Simulation summary

Compound & Space group & Case & Functional & Average volume per atom [Å^3/atom] & measured \\
\hline
rhombohedral NaLu₂NbO₆ & R3 & R3-ordered, unlike-pair fraction 100% & r²SCAN & 13.2 & - \\
tetragonal Zr₈W & I4/mmm & -0.5% equibiaxial strain in (001) & PBEsol & 21.1 & - \\
monoclinic C₉H₉ClO₃ & P2₁ & under 2 GPa pressure & r2SCAN+D3(BJ) & 8.8 & C9H9ClO3 (P21) at ambient pressure: volume = 10.29 Å³/atom (122 K, diffraction) \\
HgIn4Sb4Se & R3m & -0.8% uniaxial strain along [11-20] & SOGGA & 33.1 & - \\
cubic Xe & Im3̄m & - & r2SCAN+D3(BJ) & 62.7 & - \\
monoclinic Mn₃Pd₇ & C2/m & FM ordering & PBEsol & 14.4 & - \\
MgCdZnSe2S & P21 & - & SevenNet-l3i5 (machine-learned potential) & 25.5 & - \\
tetragonal GeSc₂S₄ & I4̄m2 & - & PET-OMAD-S (machine-learned potential) & 19.9 & - \\
C3H5Sb3O8 & Cmc21 & - & LDA & 10.3 & - \\
orthorhombic In₂PSb & Pmc2₁ & - & PBEsol & 29.7 & - \\
tetragonal Ta₂PtNiCu₂Al₂ & P4̄m2 & - & r²SCAN & 14.2 & - \\
TaSn2SSe5 & P3m1 & - & rev-vdW-DF2 & 24.2 & - \\